Computed values

Li₄Ba₂As₃P [Amm2, orthorhombic] | DFT (LDA) | volume: 20.2 Å3/atom
TiTaNi2Si2 [Amm2] | PET-OMat-S (machine-learned potential) | volume: 13.7 Å3/atom
Hf3Co4Si4 [Immm] | MACE-MPA-0 (machine-learned potential) | volume: 14.0 Å3/atom
Zr6In4AlGa [I4/mmm] | TM | volume: 20.6 Å3/atom
RbMgP [P4/nmm, tetragonal] | PET-OMat-S (machine-learned potential) | volume: 27.4 Å3/atom
bismuth(III) telluride [Pnma, orthorhombic] | r2SCAN+D3(BJ) | volume: 35.1 Å3/atom; vs expt.: Bi2Te3 (R-3m): volume = 33.87 Å³/atom (diffraction)
CuAg3Zn2Si2S8 [C2] | DFT-PBEsol | volume: 19.4 Å3/atom
BeZn₃HgTe₅ [P1, triclinic] | DFT-PBEsol | volume: 27.8 Å3/atom
In₃GaSe₂S₂ [Pm, monoclinic] | SevenNet-0+D3(BJ) (machine-learned potential) | volume: 26.8 Å3/atom
ordered AlP₀.₈Sb₀.₂ [I4̄, tetragonal] | DFT-PBEsol | volume: 21.9 Å3/atom
Ti2CoNi [Amm2] | r2SCAN+rVV10 | volume: 13.1 Å3/atom
MnRh₆CdIn₄ [Cmmm, orthorhombic] | DFT-PBEsol | volume: 15.7 Å3/atom
Au4InSi [P-1] | DFT-PBEsol | volume: 18.5 Å3/atom
Hg₂PoTe [P4/mmm, tetragonal] | HISS | volume: 28.9 Å3/atom
CaPdO3 [Cmcm] | MS2 | volume: 11.3 Å3/atom
PdPt3Te5Se3 [R3] | DFT (LDA) | volume: 21.6 Å3/atom